We ran r²SCAN on Na₂LiTaNb₂O₆ in P3m1 and found that its V/N is 10.4 A^3/atom.
We ran r²SCAN on Sc₆As₅Se in C2/m and found that its V/N is 20.5 A^3/atom.
We ran r²SCAN on Bi₆WO₁₂ in R3̄ and found that its V/N is 15.5 A^3/atom.
When Ge₄S₅ in Cmcm is calculated with r2SCAN+D4, the V/N is 24.9 A^3/atom.
When Hf₃NbB₂BiS in P3m1 is calculated with r²SCAN, the V/N is 17.0 A^3/atom.
When ZrMo₆O₂₀ in C2/m is calculated with rev-vdW-DF2, the V/N is 14.5 A^3/atom.
We ran r²SCAN on Th₂Mn₆CoNiP₂₄ in R3̄ and found that its V/N is 14.4 A^3/atom.
We ran r2SCAN+U on WMoO₆ in P2₁/c and found that its V/N is 13.3 A^3/atom.
When FrPbAt₃ in R3̄c is calculated with r2SCAN+rVV10, the V/N is 51.8 A^3/atom.
When HfBiSb in P4/nmm is calculated with r2SCAN+rVV10, the V/N is 25.0 A^3/atom.
When KNbS₂ in R3m is calculated with r²SCAN, the V/N is 20.1 A^3/atom. As measured, KNbS2 (P63/mmc) has a volume of 19.65 Å³/atom (diffraction).
When BaSe₃ in P4̄2₁m is calculated with r2SCAN+rVV10, the V/N is 28.2 A^3/atom. As measured, BaSe3 (P-421m) has a volume of 28.15 Å³/atom (diffraction).
We ran r2SCAN+rVV10 on InSiSe3 in P-31m and found that its V/N is 25.0 A^3/atom.
We ran r2SCAN+rVV10 on Zn₃Al(Br₃)(OH)₈ in P1̄ and found that its V/N is 11.8 A^3/atom.
We ran optB86b-vdW on SnC2NH8I3 in P1 and found that its V/N is 17.3 A^3/atom.
When AcAlO₃ in Pm3̄m is calculated with HSE, the V/N is 11.4 A^3/atom.
We ran r2SCAN+rVV10 on Ir₄GaGe₃ in R3 and found that its V/N is 14.5 A^3/atom.
When ScZrCN in R3m is calculated with r²SCAN, the V/N is 12.4 A^3/atom.
When Lu₅Zr₃Co₁₆ in P4̄m2 is calculated with r²SCAN, the V/N is 14.4 A^3/atom.
When AgCuHgGeTe4 in I-4 is calculated with r2SCAN+rVV10, the V/N is 29.8 A^3/atom.
When BaAl₂O₄ in P3̄1m is calculated with r2SCANh, the V/N is 14.4 A^3/atom. When BaAl2O4 (P6322) is measured, the volume is 14.82 Å³/atom (diffraction).
We ran r²SCAN on Mo2I in P-3m1 and found that its V/N is 19.2 A^3/atom.
We ran GGA-PBEsol on YTa₂NbO₆ in Cmcm and found that its V/N is 12.5 A^3/atom.
We ran r²SCAN on Cu2GeO3 in Pnma and found that its V/N is 11.3 A^3/atom.